Computed values

1. HfTiSe2Te2 (#156), -0.5% biaxial strain in the (0001) plane: r2SCAN+D3(BJ) average volume per atom 26.0 Å^3/atom
2. ZnCdAsCl (P-6m2): PET-OMAD-S (machine-learned potential) minimum optical phonon frequency ω_min at the Γ point (imaginary modes negative) -34.74 cm⁻¹
3. VNb3S4Se4 (#164): PBE+D3(BJ) average volume per atom 19.0 Å^3/atom
4. RuCu4 (R-3m): PBEsol average volume per atom 11.9 Å^3/atom
5. SiGeO4 (P21): r²SCAN conduction-band effective mass 0.53 mₑ
6. Zn3SSe2 (#156), -0.5% uniaxial strain along [1-100]: PBEsol calculated lowest direct band-gap energy E_dir 1.307 eV
7. ZrWSSe3 (#156): PBE calculated bandgap energy 0.00 eV
8. WSSe (#187): optB88-vdW average volume per atom 19.9 Å^3/atom
9. WO2 (#136), on the lattice of GeO2: PW91 electronic density of states near the Fermi level (within about 0.2 eV) 0.530 states/eV per atom
10. In3Bi (Fm-3m): RPBE (remark: doubtful) average band velocity magnitude at E_F 9.714 10⁵ m/s
11. MoSSe (P-6m2), -1% biaxial strain in the (0001) plane: PBE0 calculated bandgap energy 1.99 eV [experiment: MoSSe (P3m1): optical gap 1.78 eV (film, 1 layer, 0 K, photoluminescence of the neutral exciton)]
12. SiC (#25): MS2 electronic density of states near the Fermi level (within about 0.2 eV) 0.155 states/eV per atom
13. Mn2SnS4 (#65), -1.2% biaxial strain in the (001) plane: PBEsol average volume per atom 18.4 Å^3/atom
14. RbSn2AsBr2 (#187): PBE ΔE_f -0.75 eV/atom
15. MoCrS6 (#225): PBE net magnetic moment μ 0.16 μ_B/atom
16. ordered Sn0.75Ge0.25Te (#160), +1.2% biaxial strain in the (10-10) plane: PBEsol (remark: doubtful: the gap is so narrow that the bands may be crossed or inverted) calculated lowest direct band-gap energy E_dir 0.024 eV
17. ordered W0.4Mo0.6 (#12), +1.5% uniaxial strain along [100], other dimensions held: PBE electronic density of states near the Fermi level (within about 0.2 eV) 0.551 states/eV per atom
18. VMoGe4 (#11), -2% uniaxial strain along [100]: PBEsol maximum first-shell bond length around vanadium 2.871 angstrom, mean lateral strain ε_lat 0.560 %
19. B2 MgAg (#221), on the lattice of MgMn: r²SCAN mean nearest-neighbour distance 2.843 angstrom, mean bond length between the Ag site and its 8 nearest neighbours 2.843 angstrom
20. SmS (Fm-3m), +2% uniaxial strain along [110]: PET-OMat-S (machine-learned potential) average volume per atom 22.8 Å^3/atom [experiment: unstrained SmS (Fm-3m): volume 23.15 Å³/atom (diffraction)]
21. Ti3Hf2CrN6 (P-6): PBEsol density ρ 8.187 g cm⁻³, mean nearest-neighbour distance 2.028 angstrom, cell length a 5.109 angstrom, c-axis length 5.712 angstrom, mean bond length between the Hf site and its 6 nearest neighbours 2.181 angstrom
22. ordered Ge0.3Si0.7 (#160): GFN1-xTB (tight binding) transverse acoustic velocity v_T in polycrystalline form 3.748 km s⁻¹, elastic-constant Debye temperature T_D 439.6 K
23. Sn2AsPCl2, sheet: HSE06@PBE (remark: doubtful) electron affinity 3.87 eV
24. ordered CdTe0.75Se0.25 (#215): LDA Voigt-Reuss-Hill Poisson ratio ν_VRH 0.358, longitudinal wave velocity of the polycrystalline aggregate 3.398 km s⁻¹, transverse acoustic velocity v_T in polycrystalline form 1.597 km s⁻¹, elastic-constant Debye temperature T_D 169.2 K
25. NaAgCoO2 (#12): r²SCAN net magnetic moment μ 0.00 μ_B/atom
26. AgCu2Ga (#216), on the lattice of AgCu2Al: MACE-MPA-0 (machine-learned potential) (remark: without LO-TO splitting) maximum zone-center phonon frequency (no LO-TO splitting) 182 cm⁻¹
27. ScInGaAlO6 (#146): MACE-MPA-0 (machine-learned potential) average volume per atom 10.9 Å^3/atom
28. NaAlTe2 (#140), +4.5% uniaxial strain along [100], other dimensions held: PBE+D4 (remark: doubtful) reciprocal of the direction-averaged inverse hole effective mass 0.732 mₑ
29. Mo4S3Se2Te3 (Pm): LDA (remark: doubtful: it includes the strain energy of another functional's geometry) ΔE_f -0.68 eV/atom
30. ordered In0.5Al0.5Sb (#115), -2.25% biaxial strain in the (001) plane, other dimensions held: HSE06@PBE calculated bandgap energy 1.16 eV
31. CdSnO2 (P4/nmm), at 3 GPa: PBEsol electronic density of states near the Fermi level (within about 0.2 eV) 0.191 states/eV per atom
32. LiScMn2O4 (Pmmm): PBEsol net magnetic moment μ 0.00 μ_B/atom